Within PBEsol, SrZn2Al2 (I4/mmm) (on the lattice of LaZn2Al2) is found to have a resistivity from phonons at 300 K (in the basal plane) of 8.372 μΩ cm, a resistivity from phonons at 300 K (along c) of 9.843 μΩ cm, an electron-phonon coupling constant λ of 0.289 and an electrons' mean free path at 300 K of 14.58 nm.
Within DD-RSH-CAM, RbBeP (P-6m2) (on the lattice of RbBeAs) is found to have a calculated band gap of 2.00 eV.
Within r2SCAN+SOC, TiInSeS (R3m) (on the lattice of ZrInSeS) is found to have a density of states within about 0.2 eV of the Fermi level of 0.787 states/eV per atom and a mean Fermi velocity of 2.849 10⁵ m/s.
MoRuNiAl (F-43m) was studied in PET-OMat-S (machine-learned potential) (remark: without LO-TO splitting), where its highest zone-center phonon frequency equals 295 cm-1.
Within r2SCAN, Y5SbP4 (Immm) is found to have a density of states within about 0.2 eV of the Fermi level of 0.097 states/eV per atom.
Within PBEsol, YVSe4 (I41/a) is found to have a volume of 24.2 Å³/atom.
Within r2SCAN, Sc4GeO8 (C2/m) (on the lattice of Ga4GeO8) is found to have a mean distance to the nearest neighbour of 1.919 Å and a mean distance from the Sc site to its first shell of neighbours of 2.070 Å.
TaRhPdAg (Pmmm) was studied in LDA (remark: doubtful: it includes the strain energy of another functional's geometry), where its formation energy equals -0.14 eV/atom.
Within PET-OMAD-S (machine-learned potential), Ag2AlBSe4 (I-4) is found to have an elastic constant C44 of 14.08 GPa, a Poisson's ratio (Hill average) of 0.386, a longitudinal speed of sound in a polycrystal of 4.066 km/s, a transverse speed of sound in a polycrystal of 1.754 km/s and an elastic Debye temperature of 212.8 K.
Mg3Au4Sn (Im-3m) was studied in OFR2, where its density of states within about 0.2 eV of the Fermi level equals 0.304 states/eV per atom.
Within PET-OMat-S (machine-learned potential), Si7Ge9 (P3m1) (+1.6% uniaxial strain along [0001]) is found to have a lowest optical phonon at the zone centre (negative if imaginary) of 38.34 cm⁻¹.
Within HSE06, MoB (I41/amd) (+1.6% biaxial strain in the (100) plane) is found to have a density of states within about 0.2 eV of the Fermi level of 0.265 states/eV per atom, an energy relative to the unstrained cell of 10.99 meV/atom and a mean in-plane stress, positive in tension of 10.62 GPa.
Sr6Bi3I2Br (C2/m) was studied in r2SCAN+D3(BJ)-ATM, where its hole mass (harmonic mean over directions) equals 0.437 m_e, its highest zone-centre vibration of the computed cell equals 136.1 cm⁻¹ and its energy of mixing from Sr2BiI and Sr2BiBr in the R-3m structure equals 4.538 meV/atom.
BaGeAs2O8 (C2/m) (-3% biaxial strain in the (001) plane, other dimensions held) was studied in PBEsol, where its calculated band gap equals 3.17 eV.
Ga7P3Bi2Sb2 (R3m) was studied in PET-OMAD-S (machine-learned potential), where its bulk modulus equals 54 GPa.
Within HSE06, Ru2AlSi (Fm-3m) is found to have a lowest optical phonon at the zone centre (negative if imaginary) of 219.4 cm⁻¹.
TiTaCr4 (F-43m) (+1% biaxial strain in the (110) plane) was studied in SCAN+rVV10, where its calculated band gap equals 0.00 eV.
HfNbPd (P4/nmm) was studied in PET-OMat-S (machine-learned potential), where its lowest optical phonon at the zone centre (negative if imaginary) equals 52.39 cm⁻¹.
BSF (R3m) (on the lattice of BSeF) was studied in rev-vdW-DF2, where its calculated band gap equals 3.82 eV.
Within TASK, CaLaAgS3 (P21/m) is found to have a mean electron effective mass of 0.56 m_e.
Within PBEsol+DMFT, LiNbO3-type ZnTiO3 (R3c) is found to have a largest lasting moment of a d shell in the paramagnet of 0.000 μB and a largest instantaneous moment of a d shell of 1.168 μB.
PtAlPb (F-43m) was studied in PBEsol+SOC, where its formation energy equals -0.33 eV/atom.
Experiment gives Tl3AsSe3 (R3m) at ambient pressure a volume of 28.50 Å³/atom (diffraction). Tl3AsSe3 (R3m) (at 1.5 GPa) was studied in PBEsol, where its volume equals 26.4 Å³/atom.
Within r2SCAN, LaYMn2Ru2P4 (C222) is found to have a density of states within about 0.4 eV of the Fermi level of 0.548 states/eV per atom, a highest zone-centre vibration of the computed cell of 449.3 cm⁻¹ and an energy of mixing from LaMnRuP2 and YMnRuP2 in the I-4m2 structure of 20.22 meV/atom.